DFT results

When perovskite potassium zinc fluoride is calculated with AFQMC, the average volume per atom is 13.3 Å³/atom. Measurements on it find a volume of 13.29 Å³/atom (diffraction).